According to r2SCAN meta-GGA, monoclinic Zn2As3Br (C2/c, monoclinic) has a volume of 23 Å³/atom.

At the DFT (PBEsol) level, tetragonal Ba3BeN2O (P4/mmm, tetragonal) shows a volume of 20 Å³/atom.

According to r2SCAN+D3(BJ)-ATM, monoclinic lutetium pyrosilicate (Lu2Si2O7) (C2/m, monoclinic) has a volume of 12 Å³/atom. Measurements on it find a volume of 12.51 Å³/atom (293 K, diffraction).

At the DFT (PBEsol) level, InAlSb2 (R3m) (-0.75% biaxial strain in the (0001) plane) shows a volume of 31 Å³/atom.

According to r2SCAN+rVV10, tetragonal SrIrGe3 (I4mm, tetragonal) has a volume of 20 Å³/atom.

At the DFT (PBEsol) level, hexagonal LaZrZn6 (P-6m2, hexagonal) shows a volume of 18 Å³/atom.

At the MACE-MPA-0 (machine-learned potential) level, cubic WIrTiAl (F-43m, cubic) shows a volume of 15 Å³/atom.

At the HISS level, trigonal silicon disulfide (SiS2) (P3221, trigonal) (at 3 GPa) shows a volume of 20 Å³/atom. In the lab, SiS2 (I-42d) at ambient pressure shows a volume of 21.34 Å³/atom (diffraction).

According to DFT (PBEsol), triclinic NaAlSnTe3Se (P1, triclinic) has a volume of 34 Å³/atom.

At the PET-OMat-S (machine-learned potential) level, Y2NiZnSi2 (Pmm2) shows a volume of 19 Å³/atom.

According to PET-OMAD-S (machine-learned potential), orthorhombic Hf2TiN3 (Immm, orthorhombic) has a volume of 11 Å³/atom.

According to DFT (PBEsol), tetragonal CsCdAs (P4/nmm, tetragonal) has a volume of 31 Å³/atom.

According to PET-MAD-S 1.6 (machine-learned potential), cubic CsRbTe (F-43m, cubic) has a volume of 56 Å³/atom.

At the GFN1-xTB (tight binding) level, InB4P5 (Imm2) (remark: doubtful: it relaxed to a cell whose proportions differ from the given one's by over 8%) shows a volume of 14 Å³/atom.

At the r2SCAN+rVV10 level, trigonal Ge3S5Te (P31m, trigonal) shows a volume of 21 Å³/atom.

At the DFT (PBEsol) level, hexagonal BaCdOPo (P63mc, hexagonal) (+0.75% (10-10) biaxial strain) shows a volume of 29 Å³/atom.